{"compound": "trigonal Rb2TcF6", "space_group": "#164", "method": "DFT-r2SCAN", "atomic volume [Å³/atom]": 16.1, "experimental value": "volume 16.21 Å³/atom (200 K, diffraction)"}
{"compound": "B1 indium(III) phosphide", "system": "-1% (001) biaxial strain", "method": "AM05", "atomic volume [Å³/atom]": 20.4, "experimental value": "unstrained InP (F-43m): volume 25.41 Å³/atom (diffraction)"}
{"compound": "orthorhombic CoNiCu3", "space_group": "#44", "method": "DFT-PBEsol", "atomic volume [Å³/atom]": 10.9}
{"compound": "monoclinic Si5Ge6C", "space_group": "#6", "method": "DFT-r2SCAN", "atomic volume [Å³/atom]": 19.6}
{"compound": "monoclinic PdCo2Pt5Ni2", "space_group": "#10", "method": "DFT-r2SCAN", "atomic volume [Å³/atom]": 13.7}
{"compound": "monoclinic P2TeO8", "space_group": "#12", "method": "rVV10", "remark": "doubtful: it relaxed to a cell whose proportions differ from the given one's by over 8%", "atomic volume [Å³/atom]": 14.5}
{"compound": "Mn2Ga5", "space_group": "P4/mbm", "method": "DFT-PBEsol", "atomic volume [Å³/atom]": 14.3, "experimental value": "volume 15.19 Å³/atom (293 K, diffraction)"}
{"compound": "CeCu2Si2", "space_group": "I4/mmm", "method": "DFT-PBEsol", "atomic volume [Å³/atom]": 15.9, "experimental value": "volume 16.59 Å³/atom (198 K, diffraction)"}
{"compound": "rhombohedral GeSb2Se2Te2", "space_group": "#166", "method": "DFT-r2SCAN", "atomic volume [Å³/atom]": 26.8}
{"compound": "monoclinic Pb3Mg2Sn3S8", "space_group": "#8", "method": "PET-OMAD-S (machine-learned potential)", "atomic volume [Å³/atom]": 22.8}
{"compound": "orthorhombic Al3As2Sb", "space_group": "#71", "method": "MACE-MPA-0 (machine-learned potential)", "atomic volume [Å³/atom]": 20.1}
{"compound": "monoclinic FeRuGa", "space_group": "#11", "method": "MACE-MPA-0 (machine-learned potential)", "atomic volume [Å³/atom]": 13.5}